{"formula": "BaAcGaO4", "sg": "I4mm", "xc": "TASK", "conduction-band effective mass [m₀]": 0.54}
{"formula": "Ba2BiSbO6", "sg": "R-3", "case": "+2% biaxial strain in the (0001) plane", "xc": "TASK", "theoretical smallest direct gap [eV]": 3.771}
{"formula": "BeOsGe", "sg": "I4mm", "xc": "MACE-MPA-0 (machine-learned potential)", "remark": "without LO-TO splitting", "top zone-centre optical mode [1/cm]": 424}
{"formula": "Ga7AlN5As3", "sg": "P3m1", "xc": "HSEsol", "DOS near EF (about ±0.4 eV) [states/eV per atom]": 0.054}
{"formula": "KBaP", "sg": "F-43m", "xc": "PET-OMat-S (machine-learned potential)", "bulk modulus B [GPa]": 23}
{"formula": "Ti2Ga", "sg": "I4/mmm", "xc": "DFT (r2SCAN)", "formation energy from the elements [eV atom⁻¹]": -0.40, "measured": "Ti2Ga (P63/mmc): formation enthalpy = -117 kJ/mol (powder, 298 K, direct synthesis calorimetry)"}
{"formula": "ZnAl2Se3S", "sg": "Cm", "xc": "DFT (PBEsol)", "G_VRH [GPa]": 28.06, "isotropic Young's modulus in the Voigt–Reuss–Hill (VRH) scheme [GPa]": 70.94, "highest Γ-point phonon frequency of the simulation cell [1/cm]": 427.6, "alloy formation enthalpy from the P-42m parent compounds ZnAl2Se4 and ZnAl2S4 [meV per atom]": 4.828, "isotropic Poisson ratio (VRH)": 0.264, "vL (polycrystal) [km/s]": 4.629}
{"formula": "In2Ga4PSb5", "sg": "P3m1", "xc": "SevenNet-l3i5+D3(BJ) (machine-learned potential)", "formation energy from the elements [eV atom⁻¹]": -0.09}
{"formula": "Al5C3N", "sg": "P63mc", "case": "-1.5% biaxial strain in the (10-10) plane", "xc": "DFT (r2SCAN)", "frequency of the lowest Γ-point optical mode (negative values denote imaginary frequencies) [1/cm]": 85.29, "orientationally averaged electronic relative permittivity εr,∞": 6.427, "zero-frequency electronic refractive index (directional average)": 2.535}
{"formula": "InAlO3", "sg": "Cmc2_1", "xc": "HSE06+D3(BJ)", "remark": "doubtful", "direction-averaged hole mass mh (harmonic mean) [m₀]": 1.615}
{"formula": "Hg2Mg4SeTe5", "sg": "P3m1", "xc": "PET-OMat-S (machine-learned potential)", "frequency of the lowest Γ-point optical mode (negative values denote imaginary frequencies) [1/cm]": 15.69}
{"formula": "BaPtCd3", "sg": "I4mm", "xc": "DFT (PBEsol)", "remark": "without LO-TO splitting", "top zone-centre optical mode [1/cm]": 147}